We ran DFT-PBEsol on Ba2CuO2Cl [R-3m] (+1% biaxial strain in the (0001) plane) and found that its calculated smallest direct gap is 2.247 eV. When ordered In0.5Ga0.5N [P-4m2] (-3% equibiaxial strain in (001)) is calculated with DFT-r2SCAN, the calculated smallest direct gap is 0.654 eV. In the lab, In0.5Ga0.5N (alloy, wurtzite, P63mc) shows a band gap of 1.75 eV (film, 295 K, optical absorption). When sodium gadolinium bromide (Na3GdBr6) [R3] (-0.75% [0001] uniaxial strain) is calculated with HSEsol, the calculated band gap is 5.39 eV. When CuFeOTe [P4/nmm] is calculated with rev-vdW-DF2, the energy of formation is -0.42 eV/atom. When 2H-NbS2 (pressure: 8 GPa) is calculated with rSCAN, the density of states within about 0.2 eV of the Fermi level is 0.796 states/eV per atom. We ran DFT-PBEsol on C5GeSi4Sn2 [P3m1] ((10-10) plane strained biaxially by +3.6%, remaining dimensions unchanged) and found that its density of states within about 0.4 eV of the Fermi level is 0.161 states/eV per atom, its energy relative to the unstrained cell is 37.28 meV/atom and its mean in-plane stress, positive in tension is 11.41 GPa. When rocksalt CGe [Fm-3m] is calculated with PET-OMAD-S (machine-learned potential), the bulk modulus is 177 GPa. We ran DFT (LDA) on tantalum tungsten telluride (TaWTe4) [P-6m2] and found that its density of states within about 0.2 eV of the Fermi level is 0.555 states/eV per atom. We ran WC on a 2D sheet of CuMnSSe (remark: not the ground state; doubtful) and found that its work function is 4.99 eV. We ran DFT-r2SCAN on AsNb2O10Ta [Pm] (-3% [010] uniaxial strain) and found that its longest distance from As to its first shell of neighbours is 1.955 Å and its mean transverse strain is 0.905 %. When a sheet of SnSSe (+1.2% uniaxial strain along a shortest lattice vector) is calculated with optB88-vdW (remark: doubtful), the ionization energy is 6.90 eV. We ran DFT-PBEsol on Si2VMo2N5 [R3m] (+1.5% uniaxial strain along [0001]) and found that its density of states within about 0.2 eV of the Fermi level is 0.410 states/eV per atom, its energy relative to the unstrained cell is 3.519 meV/atom and its uniaxial stress, positive in tension is 8.569 GPa. We ran WC on C2O6Sn [C2] and found that its hole mass (harmonic mean over directions) is 2.278 m_e. We ran DFT-PBE on ordered Sn0.5Si0.5O2 [R-3m] and found that its volume is 22.8 Å³/atom. We ran PET-MAD-S 1.6 (machine-learned potential) on 4H-Ge [P63/mmc] (+1.5% biaxial strain in the (10-10) plane) and found that its volume is 23.5 Å³/atom. As measured, unstrained Ge (Fd-3m) has a volume of 22.64 Å³/atom (298 K, diffraction). When Li2TaNbO6 [R-3] (+2% uniaxial strain along [1-100]) is calculated with DFT-PBEsol, the lattice constant a is 5.241 Å, the lattice constant c is 13.64 Å, the density is 5.958 g/cm³, the mean distance to the nearest neighbour is 1.985 Å, the shortest distance from Ta to its first shell of neighbours is 1.981 Å and the longest distance from Ta to its first shell of neighbours is 1.990 Å. When ordered Ta0.25Nb0.75C [Pmm2] (+2.4% equibiaxial strain in (100)) is calculated with DFT-r2SCAN, the calculated band gap is 0.00 eV. We ran MACE-MPA-0 (machine-learned potential) on Ga3N4Sb [Amm2] (remark: without LO-TO splitting) and found that its top optical phonon is 514 cm-1. When yttrium oxide (Y2O3) [R-3c] is calculated with DFT-PBE (remark: without LO-TO splitting), the top optical phonon is 565 cm-1. As measured, Y2O3 (Ia-3) has a highest zone-centre phonon of 592 cm⁻¹ (powder, Raman). When tantalum tungsten oxide (TaWO4) [Cmmm] is calculated with DFT-r2SCAN (remark: without LO-TO splitting), the top optical phonon is 700 cm-1. When AlCGaO [R3m] (pressure: 20 GPa) is calculated with DFT-PBEsol (remark: without LO-TO splitting), the top optical phonon is 783 cm-1. When vanadium manganese gallium germanide (V17MnGa2Ge4) [Pmm2] is calculated with DFT-PBE, the energy of formation is -0.28 eV/atom. When P2RbSb [Fd-3m] (fixed CsSbP2 cell) is calculated with DFT (LDA), the density of states within about 0.2 eV of the Fermi level is 0.883 states/eV per atom. We ran DFT-PBE on barium strontium titanium oxide (BaSrTi2O6) [P4mm] ((001) plane strained biaxially by +1.6%, remaining dimensions unchanged) and found that its calculated band gap is 1.80 eV. In experiments on Ba0.5Sr0.5TiO3 (alloy, Pm-3m), the optical gap is 3.05 eV (film, spin-coated at 5500 rpm on Si, annealed at 850 C, Tauc plot from reflectance). When Co2FeAl [Fm-3m] is calculated with PW91, the net moment is 1.24 μB/atom. In experiments on it, the saturation moment per atom is 1.38 μB. We ran DFT-PBE on gamma-N4Si3 [Fd-3m] (pressure: 4 GPa) and found that its volume is 8.4 Å³/atom. When N4Si3 (P63/m) at ambient pressure is measured, the volume is 10.40 Å³/atom (295 K, diffraction). When tin zirconium selenide (Sn3ZrSe8) [P-3m1] is calculated with DFT-PBE (remark: doubtful: it includes the strain energy of another functional's geometry), the energy of formation is -0.58 eV/atom. We ran DFT (LDA) on Cu2Li3O6Sb [C2/m] and found that its calculated band gap is 0.00 eV. We ran DFT-PBE on barium aluminum zirconium oxide (BaAl2ZrO6) [R32] and found that its calculated smallest direct gap is 3.078 eV. We ran SevenNet-l3i5 (machine-learned potential) on FeCoGa2 [P4/mmm] and found that its energy of formation is -0.22 eV/atom. When ordered MgTe0.25Se0.75 [P-43m] is calculated with DFT-HSE06, the calculated smallest direct gap is 3.032 eV. When In2AlP2As [Imm2] (-3% uniaxial strain along [010], other dimensions held) is calculated with DFT-PBEsol, the hole mass (harmonic mean over directions) is 0.194 m_e, the energy relative to the unstrained cell is 8.797 meV/atom and the uniaxial stress, positive in tension is -3.884 GPa.